Calculated properties

Hf$_4$Bi$_2$AsP (P-3m1), neutral phosphorus interstitial (P$_{\mathrm{i}}$), 32-atom cell, from the pure elements by LAK (remark: doubtful: it includes the strain energy of another functional's geometry) → formation energy 3.35 eV
MgCuMn$_3$O$_8$ (C2/m), vanadium incorporated on the manganese sublattice (site 1 of 2), 1 in 6 by PBEsol (remark: doubtful) → cell parameter a 10.10 Å, unit-cell parameter b 5.662 Å, cell parameter along the c axis 5.633 Å, average distance from the dopant site to its 6 nearest neighbors 1.923 Å, relative change in volume per atom 3.407 %
Co8Ni2Pt (C2/m) by r2SCAN+rVV10 → DOS within ~0.4 eV of E$_F$ 0.849 states/eV per atom, degree of spin polarisation around E$_F$ -69.71 %, highest spin magnetic moment among all atomic sites 2.037 Bohr magnetons
Sc$_5$Se$_4$ (I4/m), neutral scandium-site vacancy (V$_{\mathrm{Sc}}$) (4-fold site), 27-atom cell, Sc-rich by PBEsol → formation energy 1.18 eV
SrNiGe$_2$ (P2/m), neutral germanium-site vacancy (V$_{\mathrm{Ge}}$) (site 3 of 3), 32-atom cell, from the pure elements by PET-OMat-S (machine-learned potential) → formation energy 1.58 eV
WNi2, (110) film, about 11 Å thick ({111} on the underlying cubic axes), with Co for the outermost Ni by PBEsol → DOS within ~0.2 eV of E$_F$ 1.014 states/eV per atom, degree of spin polarisation around E$_F$ -17.95 %
ReB2-type ruthenium diboride, (10-10) surface plane, 10.0 Å film by PBEsol (remark: doubtful) → DOS within ~0.2 eV of E$_F$ 0.364 states/eV per atom
Ta2Nb3Ru (Cmmm) by r2SCAN → formation enthalpy -0.18 eV per atom
cesium plutonyl chloride (C2/m) by PET-OMat-S (machine-learned potential) → volume per atom 32.6 Å³/atom [experimental value: volume 28.58 Å³/atom (100 K, diffraction)]
Sc$_2$Mo$_2$C$_3$ (C2/m), (001) surface plane, 15.5 Å film by TASK → computed E$_{gap}$ 0.00 eV
Co$_5$CuGa$_4$ (P4/mmm), (110) surface plane, 8.0 Å film by PBEsol+DMFT → long-time d-shell moment in the paramagnet (maximum over sites) 1.168 Bohr magnetons, maximum instantaneous local moment of a d shell 1.677 Bohr magnetons, ratio of the quasiparticle effective mass to the band mass 2.611
delafossite copper gallium oxide (R-3m), palladium incorporated on the copper sublattice (Pd$_{\mathrm{Cu}}$), 25% Pd by AM05 → computed largest gap near E$_F$ 0.727 eV, computed E$_{LUMO}$ − E$_{HOMO}$ 0.000 eV [experimental value: undoped CuGaO2 (R-3m): band gap 2.55 eV (powder, optical absorption)]
pyrite-type tin dioxide (Pa-3) by r2SCAN → median energy of optical excitations 8.994 eV
CoPt2Cu (I4/mmm), (100) surface, 7.6 Å film by PBEsol → work function φ 5.27 eV
ScHf2Mn9 (C2/m) by r2SCAN → DOS within ~0.4 eV of E$_F$ 0.834 states/eV per atom, degree of spin polarisation around E$_F$ -40.99 %, highest spin magnetic moment among all atomic sites 3.603 Bohr magnetons
Zr$_3$AlC$_2$ MAX phase, chromium incorporated on the aluminum sublattice (Cr$_{\mathrm{Al}}$), 1 in 6 by r2SCAN → energy of substitution 1.98 eV